Computed values

Compound	Space group	System	lab value	Functional	Remark	Result
TiSnS<sub>4</sub>	C2/m, No. 12	-	-	DFT (LDA)	-	DOS within ~0.4 eV of E<sub>F</sub> 0.262 states/eV per atom
MgPd3Cu2	P-3m1	-	-	DFT (r2SCAN)	-	DOS within ~0.4 eV of E<sub>F</sub> 0.225 states/eV per atom
Fe<sub>3</sub>AlSiGe	P4/mmm, No. 123	1:1 superlattice	-	HSE12	-	DOS within ~0.4 eV of E<sub>F</sub> 0.169 states/eV per atom
ZrSe	Cmcm, No. 63	-	-	r²SCAN-L	-	DOS within ~0.4 eV of E<sub>F</sub> 0.414 states/eV per atom
Ir<sub>3</sub>Si<sub>2</sub>	P-3m1, No. 164	-	-	hybrid DFT (HSE06)	-	DOS within ~0.4 eV of E<sub>F</sub> 0.167 states/eV per atom
Y<sub>3</sub>Sc<sub>3</sub>Zn<sub>2</sub>N<sub>2</sub>	R-3m, No. 166	2:2 superlattice	-	r²SCAN-L	-	DOS within ~0.4 eV of E<sub>F</sub> 0.736 states/eV per atom
Ti<sub>2</sub>Nb<sub>2</sub>MoCo<sub>3</sub>	P4/mmm, No. 123	4:4 superlattice	-	DFT (r2SCAN)	-	DOS within ~0.4 eV of E<sub>F</sub> 0.629 states/eV per atom; spin polarization near the Fermi level 33.85 %; maximum atom-resolved spin moment 1.649 μB
LaAgIn<sub>3</sub>	I4mm, No. 107	-	-	vdW-DF3-opt1	-	DOS within ~0.4 eV of E<sub>F</sub> 0.336 states/eV per atom
BeCu<sub>2</sub>SiSe<sub>4</sub>	Amm2, No. 38	-	-	rMS-RPBEl	-	DOS within ~0.4 eV of E<sub>F</sub> 0.159 states/eV per atom
ordered InAs<sub>0.5</sub>P<sub>0.5</sub>	P4/nmm, No. 129	2:2 superlattice	-	DFT (r2SCAN)	-	DOS within ~0.4 eV of E<sub>F</sub> 0.481 states/eV per atom
TlSb<sub>2</sub>	P6/mmm, No. 191	-	-	DFT (LDA)	-	DOS within ~0.4 eV of E<sub>F</sub> 0.491 states/eV per atom
HfZrNb4N2	P21/m	2 + 2 superlattice	-	DFT (r2SCAN)	-	DOS within ~0.4 eV of E<sub>F</sub> 0.758 states/eV per atom
Ba4Pt2CuAu	R3m	2 + 2 superlattice	-	rVV10	-	DOS within ~0.4 eV of E<sub>F</sub> 0.732 states/eV per atom
Pd<sub>2</sub>NiPtSi<sub>2</sub>	P2<sub>1</sub>/m, No. 11	2:2 superlattice	-	N12	-	DOS within ~0.4 eV of E<sub>F</sub> 0.204 states/eV per atom
B19 TiAu	Pmma	-	ordered moment = 0.15 μB (orthorhombic Pmma, for Ti, neutron diffraction)	DFT (r2SCAN)	-	DOS within ~0.4 eV of E<sub>F</sub> 0.745 states/eV per atom; spin polarization near the Fermi level 19.90 %; maximum atom-resolved spin moment 0.991 μB
ZrPt	Cmcm, No. 63	-	-	DFT (PBEsol)	-	DOS within ~0.4 eV of E<sub>F</sub> 0.529 states/eV per atom
ScHfRuCo	P4mm, No. 99	-	-	DFT (PBEsol)	-	DOS within ~0.4 eV of E<sub>F</sub> 0.451 states/eV per atom; spin polarization near the Fermi level 2.26 %; maximum atom-resolved spin moment 0.316 μB
MnFeNi<sub>4</sub>Si<sub>2</sub>	P4/mmm, No. 123	-	-	mBEEF	-	DOS within ~0.4 eV of E<sub>F</sub> 0.525 states/eV per atom; spin polarization near the Fermi level -30.87 %; maximum atom-resolved spin moment 3.568 μB
FeCoRuGe	F-43m, No. 216	1:1 superlattice	-	DFT (PBEsol)	-	DOS within ~0.4 eV of E<sub>F</sub> 0.839 states/eV per atom; spin polarization near the Fermi level -49.68 %; G<sub>Hill</sub> 81.31 GPa; Hill-averaged Young's modulus 218.1 GPa; maximum phonon frequency at Γ (simulation cell) 243.5 cm⁻¹; maximum atom-resolved spin moment 2.870 μB
Fe2Co2Al3Si	P4mm	2 + 2 superlattice	-	DFT (PBEsol)	-	DOS within ~0.4 eV of E<sub>F</sub> 0.653 states/eV per atom; spin polarization near the Fermi level -17.22 %; maximum atom-resolved spin moment 0.420 μB; magnetocrystalline anisotropy per atom (positive favours an easy axis over an easy plane) -0.006 meV per atom; MAE density (easy axis if positive) -0.084 MJ/m³; element-resolved orbital moment for the most magnetic element 0.011 μB
NbIrNi4	F-43m	-	-	MS-B86bl	-	DOS within ~0.4 eV of E<sub>F</sub> 1.038 states/eV per atom
LaPtCuZn2	P4/nmm	-	-	DFT (PBEsol)	-	DOS within ~0.4 eV of E<sub>F</sub> 0.561 states/eV per atom
Ti<sub>2</sub>W<sub>2</sub>Co<sub>2</sub>CuAg	Pm, No. 6	2:2 superlattice	-	DFT (PBEsol)	-	DOS within ~0.4 eV of E<sub>F</sub> 0.826 states/eV per atom
Pd2AgGa	P4/mmm	-	-	DFT (LDA)	-	DOS within ~0.4 eV of E<sub>F</sub> 0.300 states/eV per atom
Y<sub>2</sub>Fe<sub>2</sub>In	Cmmm, No. 65	-	-	DFT (LDA)	-	DOS within ~0.4 eV of E<sub>F</sub> 0.967 states/eV per atom
Ta<sub>4</sub>Al<sub>3</sub>Si<sub>3</sub>	P2/c, No. 13	2:2 superlattice	-	mTASK	-	DOS within ~0.4 eV of E<sub>F</sub> 0.352 states/eV per atom
U<sub>2</sub>BiSbTe<sub>2</sub>	P-4m2, No. 115	1:1 superlattice	-	DFT (PBEsol)	-	DOS within ~0.4 eV of E<sub>F</sub> 2.177 states/eV per atom; spin polarization near the Fermi level 86.77 %; maximum atom-resolved spin moment 2.381 μB
L12-ordered CrPt<sub>3</sub>	-	-	ordered moment = 2.22 μB (for Cr, 300 K, ordered alloy)	PBEsol+SOC	-	DOS within ~0.4 eV of E<sub>F</sub> 1.069 states/eV per atom; maximum atom-resolved spin moment 2.644 μB; largest single-atom μ<sub>orb</sub> (magnitude) 0.148 μB
NiC	Cmcm	-	-	SCAN	-	DOS within ~0.4 eV of E<sub>F</sub> 0.509 states/eV per atom
molybdenum diarsenide (MoAs<sub>2</sub>)	Cmc2<sub>1</sub>, No. 36	-	-	DFT (LDA)	-	DOS within ~0.4 eV of E<sub>F</sub> 0.279 states/eV per atom
Y4AgAuMg2	P4/mmm	1 + 1 superlattice	-	DFT (r2SCAN)	-	DOS within ~0.4 eV of E<sub>F</sub> 0.811 states/eV per atom
ReAuGa<sub>2</sub>	Pmma, No. 51	-	-	DFT (r2SCAN)	doubtful: it relaxed to a cell whose proportions differ from the given one's by over 8%	DOS within ~0.4 eV of E<sub>F</sub> 0.473 states/eV per atom